Simulation summary

ordered CdS0.5Se0.25Te0.25 (space group C2/m)
functional: r2SCAN meta-GGA
density: 6.496 g/cm3
avg. NN distance rNN: 2.754 Å
lattice parameter a: 13.36 Å
b-axis lattice constant: 3.998 Å
lattice constant c: 7.005 Å
β (conventional cell): 100.1 deg

Ru3Ag (space group Cmmm)
functional: DFT (PBEsol)
density: 12.18 g/cm3
avg. NN distance rNN: 2.696 Å
lattice parameter a: 5.411 Å
b-axis lattice constant: 7.685 Å
lattice constant c: 2.696 Å
average nearest-neighbor distance at the 12-coordinate Ru site: 2.706 Å

BiSb (space group P63mc)
functional: DFT (PBEsol)
density: 6.857 g/cm3
avg. NN distance rNN: 2.955 Å
lattice parameter a: 5.286 Å
lattice constant c: 6.620 Å
shortest interatomic distance involving Bi: 2.955 Å
experimental value: BiSb (R-3m): density = 8.392 g/cm³ (284.15 K, specific gravity of Bi-Sb alloy)

Fe3Pt2Pd3Ag4 (space group P2/m)
functional: DFT (PBEsol)
remark: not the ground state
density: 12.27 g/cm3
avg. NN distance rNN: 2.678 Å
lattice parameter a: 5.576 Å
b-axis lattice constant: 3.803 Å
lattice constant c: 8.652 Å
β (conventional cell): 105.2 deg

MgCuPI (space group R3m)
functional: PBE+D3(BJ)
density: 4.608 g/cm3
avg. NN distance rNN: 2.545 Å
lattice parameter a: 3.873 Å
lattice constant c: 20.45 Å
average nearest-neighbor distance at the 3-coordinate I site: 2.873 Å

BaLaNi2O6 (space group P4/mmm)
functional: DFT (PBE)
density: 6.932 g/cm3
avg. NN distance rNN: 2.092 Å
lattice parameter a: 3.875 Å
lattice constant c: 7.809 Å
average nearest-neighbor distance at the 6-coordinate Ni site: 1.950 Å

BaSrInTaO6 (space group F-43m)
functional: DFT (PBE)
density: 7.087 g/cm3
avg. NN distance rNN: 2.205 Å
lattice parameter a: 8.330 Å
average nearest-neighbor distance at the 6-coordinate In site: 2.167 Å

Sr2ZrCAs4 (space group C2/m)
functional: DFT (PBE)
density: 5.523 g/cm3
avg. NN distance rNN: 2.731 Å
lattice parameter a: 10.98 Å
b-axis lattice constant: 3.742 Å
lattice constant c: 8.774 Å
β (conventional cell): 105.4 deg

AlBNAs (space group P-6m2)
functional: PBE+D3(BJ)
density: 3.463 g/cm3
avg. NN distance rNN: 1.880 Å
lattice parameter a: 3.257 Å
lattice constant c: 6.615 Å
average nearest-neighbor distance at the 3-coordinate As site: 1.880 Å

NaAuC2N2 (space group R-3)
functional: DFT (PBE)
density: 4.076 g/cm3
avg. NN distance rNN: 1.539 Å
lattice parameter a: 6.709 Å
lattice constant c: 25.59 Å
average nearest-neighbor distance at the 6-coordinate Na site: 2.595 Å

Ag2CuSn (space group Fm-3m)
functional: DFT (PBE)
density: 9.123 g/cm3
avg. NN distance rNN: 2.865 Å
lattice parameter a: 6.617 Å
average nearest-neighbor distance at the 8-coordinate Ag site: 2.865 Å

CuSbCl4 (space group P2/m)
functional: PBE+D3(BJ)
density: 3.665 g/cm3
avg. NN distance rNN: 2.581 Å
lattice parameter a: 5.919 Å
b-axis lattice constant: 3.760 Å
lattice constant c: 6.684 Å
β (conventional cell): 94.90 deg

cubic CoZrF6 (space group Fm-3m), +2% biaxial strain in the (110) plane
functional: r2SCAN meta-GGA
density: 3.306 g/cm3
avg. NN distance rNN: 2.002 Å
distance from zirconium to the furthest atom in its first coordination sphere: 2.023 Å
ε⊥ (normal to the (110) plane): -2.075 %

Mg3SiO5 (space group R3m)
functional: DFT (PBE)
density: 2.986 g/cm3
avg. NN distance rNN: 1.833 Å
lattice parameter a: 6.573 Å
lattice constant c: 24.21 Å
average nearest-neighbor distance at the 6-coordinate Mg site: 2.198 Å

Zr3SiO4 (space group Imm2)
functional: DFT (PBEsol)
density: 6.114 g/cm3
avg. NN distance rNN: 2.218 Å
lattice parameter a: 2.970 Å
b-axis lattice constant: 12.44 Å
lattice constant c: 5.375 Å
average Zr-site bond length (first coordination sphere): 2.225 Å

WVS2Te2 (space group P3m1)
functional: rVV10
density: 6.889 g/cm3
avg. NN distance rNN: 2.530 Å
lattice parameter a: 3.414 Å
lattice constant c: 13.23 Å
average nearest-neighbor distance at the 6-coordinate V site: 2.558 Å

Cs2AgScCl6 (space group P-3m1)
functional: DFT (PBEsol)
density: 3.662 g/cm3
avg. NN distance rNN: 2.734 Å
lattice parameter a: 7.231 Å
lattice constant c: 6.322 Å
average nearest-neighbor distance at the 6-coordinate Ag site: 2.689 Å

ordered Ba0.5Sr0.5Hf0.5Zr0.5O3 (space group F-43m)
functional: DFT (PBE)
density: 6.674 g/cm3
avg. NN distance rNN: 2.262 Å
lattice parameter a: 8.377 Å
average nearest-neighbor distance at the 3-coordinate Ba site: 2.962 Å

Au4NiAgSn6 (space group P3m1)
functional: DFT (PBEsol)
density: 10.78 g/cm3
avg. NN distance rNN: 2.733 Å
lattice parameter a: 4.242 Å
lattice constant c: 16.48 Å
average nearest-neighbor distance at the 8-coordinate Ni site: 2.645 Å

BaSr2TiWO8 (space group R3m)
functional: DFT (PBEsol)
density: 5.528 g/cm3
avg. NN distance rNN: 1.953 Å
lattice parameter a: 5.838 Å
lattice constant c: 20.52 Å
average nearest-neighbor distance at the 4-coordinate W site: 1.785 Å

NbMoS2Se2 (space group P3m1)
functional: PBE+D3(BJ)
density: 5.930 g/cm3
avg. NN distance rNN: 2.475 Å
lattice parameter a: 3.286 Å
lattice constant c: 12.30 Å
average nearest-neighbor distance at the 6-coordinate Mo site: 2.479 Å

half-Heusler TiPtGe, +1.6% [001] uniaxial strain
functional: DFT (PBE)
density: 9.727 g/cm3
avg. NN distance rNN: 2.596 Å
distance from titanium to the closest atom in its first coordination shell: 2.596 Å
distance from titanium to the furthest atom in its first coordination sphere: 2.596 Å
strain averaged over the two transverse directions: -0.606 %

rock-salt TaC (space group Fm-3m)
functional: DFT-LDA
density: 14.79 g/cm3
avg. NN distance rNN: 2.212 Å
lattice parameter a: 4.425 Å
average nearest-neighbor distance at the 6-coordinate Ta site: 2.212 Å
experimental value: density = 14.5 g/cm³ (fcc), a = 4.453 Å (polycrystal, X-ray diffraction)

NbMo (space group Cmmm)
functional: DFT (PBE)
density: 9.341 g/cm3
avg. NN distance rNN: 2.779 Å
lattice parameter a: 3.228 Å
b-axis lattice constant: 4.596 Å
lattice constant c: 4.525 Å
average nearest-neighbor distance at the 8-coordinate Nb site: 2.794 Å